compound	symmetry	case	theory	remark	result	lab value
strontium metaniobate	Pbam, no. 55	-	GGA-PBEsol	-	average volume per atom 13 A^3/atom	SrNb2O6 (P21/c): volume = 13.18 Å³/atom (diffraction)
CaIrB	C2/m	(100) surface, 10.5 Å film	LDA	-	workfunction 3.8 eV	-
Ge$_2$C$_3$	Cm, no. 8	-	r²SCAN	-	average nearest-neighbor distance around Ge (CN = 3) 1.974 Å	-
PtAu$_3$(110) slab	P4/mmm, no. 123	6.1 Å thick	TM	-	workfunction 5.3 eV	-
Ti$_5$Ge$_3$	P$\bar{3}$1m, no. 162	-	HISS	-	density of states within about 0.4 eV of the Fermi energy 0.392 states/eV per atom	-
LiGaSi$_2$O$_6$ clinopyroxene	C2/c, no. 15	-	HSE	-	theoretical direct band gap 6.626 eV	-
Ba$_2$CuF$_6$	Cmce, no. 64	neutral Cu vacancy, supercell size: 36 atoms, reference: pure elements	HSE	doubtful: it includes the strain energy of another functional's geometry	formation enthalpy 5.7 eV	-
Ru$_2$Rh$_9$Pt	P4/mmm, no. 123	neutral Rh vacancy (site 4 of 4), periodic cell with 48 atoms	r²SCAN+D3(BJ)	-	density of states within about 0.4 eV of the Fermi energy 1.175 states/eV per atom	-
CsMgI3	P63/mmc	Br substituting for I, 1 in 18	GGA-PBEsol	-	substitution energy E$_{sub}$ -0.5 eV	-
ordered Hf$_2$Ge$_{0.5}$Si$_{0.5}$(100) slab	I422, no. 97	13.1 Å thick	GGA-PBEsol	-	density of states within about 0.2 eV of the Fermi energy 0.631 states/eV per atom	-
Sc$_6$Au$_5$Ag(010) slab	Cmmm, no. 65	21.5 Å thick	r²SCAN+SOC	-	theoretical band gap 0.0 eV	-
FrRhF$_6$(11$\bar{2}$0) slab	R$\bar{3}$, no. 148	12.0 Å thick	r²SCAN	-	avg. NN distance r$_{NN}$ 2.026 Å; slab thickness between the outermost nuclei 10.85 Å; closest atom–atom distance 1.849 Å	-